{"compound": "MgLa2VO6", "space_group": "R-3", "method": "DFT (r2SCAN)", "maximum site-projected spin moment [Bohr magnetons]": 0.832}
{"compound": "CsSiTe3", "space_group": "P-1", "method": "DFT-PBEsol", "remark": "doubtful", "hole conductivity effective mass (directional harmonic mean) [m0]": 0.878}
{"compound": "Sr3Ca5N4F4", "space_group": "Cm", "method": "SOGGA11", "V/N [A^3/atom]": 18.5}
{"compound": "BaMoAsO6", "space_group": "P312", "method": "DFT-PBEsol", "DOS within ~0.2 eV of EF [states/eV per atom]": 0.239, "maximum site-projected spin moment [Bohr magnetons]": 0.000}
{"compound": "Sr2ZnHg3Al4", "space_group": "Amm2", "method": "DFT-PBEsol", "V/N [A^3/atom]": 22.2}
{"compound": "C54 TiGe2", "space_group": "Fddd", "system": "+2% biaxial strain in the (100) plane, other dimensions held", "method": "DFT-PBEsol", "remark": "without LO-TO splitting", "maximum zone-center phonon frequency (no LO-TO splitting) [cm⁻¹]": 284}
{"compound": "In2Ga3As2Sb3", "space_group": "R3m", "system": "+1% (10-10) biaxial strain, out-of-plane dimension fixed", "method": "DFT (r2SCAN)", "strain energy per atom [meV/atom]": 2.183, "mean biaxial stress (tension positive) [GPa]": 1.218}
{"compound": "trigonal barium silicide", "system": "-0.8% uniaxial strain parallel to [11-20]", "method": "DFT (r2SCAN)", "electrical resistivity at 300 K [μΩ·cm]": 32.1}
{"compound": "ScInAl2N4", "space_group": "C2/m", "method": "hybrid DFT (HSE06)", "remark": "doubtful", "hole conductivity effective mass (directional harmonic mean) [m0]": 0.572}
{"compound": "Hf2H4SeS3", "space_group": "Cm", "method": "rVV10", "remark": "doubtful", "conduction-band effective mass [m0]": 0.59}
{"compound": "Cs2RbBr3", "space_group": "P-3m1", "method": "sX-LDA", "theoretical E_gap [eV]": 4.79}
{"compound": "NaN3", "space_group": "R-3m", "method": "TPSS", "theoretical minimum direct band gap [eV]": 4.657}
{"compound": "TaNbGe", "space_group": "I4mm", "system": "constrained to the TaNbSn lattice", "method": "DFT (r2SCAN)", "ab-plane electron-phonon resistivity at 300 K [μΩ·cm]": 40.74, "c-axis electron-phonon resistivity at 300 K [μΩ·cm]": 27.45, "electron-phonon interaction constant lambda": 0.486, "average distance an electron travels between collisions at 300 K [nm]": 4.974}
{"compound": "Y4PNS2", "space_group": "P2/m", "method": "DFT-PBEsol", "bulk modulus K [GPa]": 108}
{"compound": "iodine dioxide fluoride", "space_group": "Cc", "system": "+3% (010) biaxial strain, out-of-plane dimension fixed", "method": "PET-OMat-S+D3(BJ) (machine-learned potential)", "remark": "without LO-TO splitting", "maximum zone-center phonon frequency (no LO-TO splitting) [cm⁻¹]": 854}
{"compound": "CaO", "space_group": "Cmcm", "method": "DFT (LDA)", "V/N [A^3/atom]": 14.1, "lab value": "CaO (Fm-3m): volume 13.92 Å³/atom (300 K, diffraction)"}
{"compound": "TaVAl", "space_group": "Imma", "method": "PBEsol+DMFT", "highest long-lived on-site d-electron moment in the paramagnetic (PM) phase [Bohr magnetons]": 0.231, "maximum equal-time d-shell moment [Bohr magnetons]": 1.881, "mass enhancement m*/m": 1.162}
{"compound": "NiPbO3", "space_group": "R-3", "method": "r²SCAN+rVV10", "ΔHf [eV per atom]": -1.09}
{"compound": "CsRbNa2Ti2O6", "space_group": "Amm2", "method": "r²SCAN+D3(BJ)", "remark": "doubtful: it includes the strain energy of another functional's geometry", "ΔHf [eV per atom]": -2.69}
{"compound": "Ta5WLi4", "space_group": "Cmmm", "method": "DFT (r2SCAN)", "calculated density [g/cm3]": 10.73, "average nearest-neighbor distance [angstrom]": 2.738, "cell parameter a [angstrom]": 4.672, "b-axis lattice constant [angstrom]": 15.84, "lattice constant c [angstrom]": 4.669, "mean bond length at the Ta site for 8-fold coordination [angstrom]": 2.826}
{"compound": "LaSe2", "space_group": "C2/m", "method": "DFT-PBEsol", "theoretical minimum direct band gap [eV]": 1.681}
{"compound": "RaCaSe2", "space_group": "R-3m", "method": "PET-MAD-S 1.6 (machine-learned potential)", "remark": "without LO-TO splitting", "maximum zone-center phonon frequency (no LO-TO splitting) [cm⁻¹]": 216}
{"compound": "Sc3AlN4", "space_group": "Pm-3m", "system": "at 6 GPa", "method": "hybrid DFT (HSE06)", "theoretical E_gap [eV]": 1.40}
{"compound": "Mg3Hf4Zr2", "space_group": "P-1", "system": "at 2 gigapascals", "method": "DFT (r2SCAN)", "largest Mg–ligand distance in the first coordination shell [angstrom]": 3.209, "volume change [%]": -2.396}
{"compound": "NbMoB2", "space_group": "Pmc21", "method": "DFT (LDA)", "DOS within ~0.2 eV of EF [states/eV per atom]": 0.412}
{"compound": "chalcopyrite zinc silicon nitride", "method": "DFT-PBEsol", "static dielectric constant": 9.6}
{"compound": "Li2PbGeS4", "space_group": "I-42m", "method": "HLE16", "theoretical E_gap [eV]": 3.00, "lab value": "band gap 2.41 eV (tetragonal)"}
{"compound": "MgSnZn2Te4", "space_group": "I-4", "method": "PET-OMAD-S (machine-learned potential)", "remark": "without LO-TO splitting", "maximum zone-center phonon frequency (no LO-TO splitting) [cm⁻¹]": 233}
{"compound": "Zr2Sb", "space_group": "I4/mmm", "method": "DFT (r2SCAN)", "DOS within ~0.4 eV of EF [states/eV per atom]": 0.648}
{"compound": "Al5P2Sb3", "space_group": "R3m", "method": "DFT (r2SCAN)", "remark": "without LO-TO splitting", "maximum zone-center phonon frequency (no LO-TO splitting) [cm⁻¹]": 440}
{"compound": "SrZn5", "space_group": "P6/mmm", "method": "hybrid DFT (HSE06)", "remark": "without LO-TO splitting", "maximum zone-center phonon frequency (no LO-TO splitting) [cm⁻¹]": 188}
{"compound": "Hf2NbSi", "space_group": "P4/mmm", "method": "HISS", "DOS within ~0.2 eV of EF [states/eV per atom]": 0.504, "average vF [10⁵ m/s]": 4.479}